First-principles data

## 3R-copper aluminum dioxide
PBE+D3 results
ε_∞: 5.65
experiment: electronic permittivity = 5.1 (single crystal, in the basal plane, fit to refractive-index dispersion from interference fringes)

## cristobalite-like boron orthophosphate
revPBE+D3 results
ε_∞: 2.66
experiment: electronic permittivity = 2.7 (tetragonal I-4, single crystal, in the basal plane, 300 K, FTIR reflectivity)

## spinel manganous ferrite, geometry optimized at the r²SCAN+U level
HSE06 results
remark: on the structure from r²SCAN+U
ε_∞: 5.33

## rock-salt baria
HSE06+D3 results
ε_∞: 3.71
experiment: electronic permittivity = 3.83

## perovskite terbium manganite
PBE0 results
ε_∞: 4.76
experiment: electronic permittivity = 5.5 (orthorhombic perovskite, single crystal, along b, fit to infrared reflectivity)

## rock-salt RbF [Fm-3m]
revPBE results
ε_∞: 1.98
experiment: electronic permittivity = 1.9 (NaCl type, infrared reflectivity oscillator fit)

## chromium sesquioxide (Cr₂O₃) [R-3c, rhombohedral]
HSE06+D3 results
ε_∞: 5.26
experiment: electronic permittivity = 6.5 (square of refractive index)

## green phase BaSm₂CuO₅
revPBE results
ε_∞: 6.38

## barium zinc fluoride (BaZnF₄) [Cmc2₁, orthorhombic]
HSEsol results
ε_∞: 2.35

## LiBa₄Ta₃O₁₂ [P6₃mc, hexagonal]
LDA results
ε_∞: 4.81

## cobalt titanium trioxide (CoTiO₃) [R-3, rhombohedral]
revPBE+D3 results
remark: D3 may have made this false
ε_∞: 12.1
experiment: electronic permittivity = 5.18 (ilmenite, single crystal, in the basal plane, 300 K, far-infrared reflectivity fit)

## siderite (FeCO3) [R-3c], on the r2SCAN+D3 structure
HSE06 results
remark: on the structure from r²SCAN+D3
ε_∞: 3.24

## wurtzite beryllium monoxide [P6₃mc, hexagonal]
PBEsol results
ε_∞: 3.13
experiment: electronic permittivity = 3 (alpha, 300 K, approximate)

## clinopyroxene calcium magnesium disilicate
LDA results
ε_∞: 3.07

## gamma'-Bi₂MoO₆
BLYP results
remark: it relaxed far from the starting structure
ε_∞: 4.89

## wolframite-type manganese(II) molybdate
PBE+U results
ε_∞: 5.70

## sanbornite (barium disilicate)
HSE06 results
ε_∞: 2.54

## beta-dipotassium chromate
r2SCAN results
ε_∞: 2.70

## brucite Mg(OH)2 [P-3m1]
PBE results
ε_∞: 2.60
experiment: electronic permittivity = 2.5 (brucite, single crystal, along c, square of measured refractive index)

## B2 caesium bromide
B3LYP results
ε_∞: 2.68
experiment: electronic permittivity = 2.78 (square of refractive index)

## corundum (aluminum(III) oxide), at the r²SCAN equilibrium geometry
HSE06 results
remark: on the structure from r²SCAN
ε_∞: 3.05
experiment: electronic permittivity = 3.1 (single crystal, 300 K)

## zinc-blende ZnS
PBE+D3 results
ε_∞: 5.93
experiment: electronic permittivity = 5.2 (sphalerite)

## CaTa2O6 [Pnma]
HSEsol results
ε_∞: 4.30

## CdCl2-type nickelous iodide, r2SCAN+U+rVV10 relaxed structure
r²SCAN+U+rVV10 with independent particles and G0W0's gap results
ε_∞: 5.83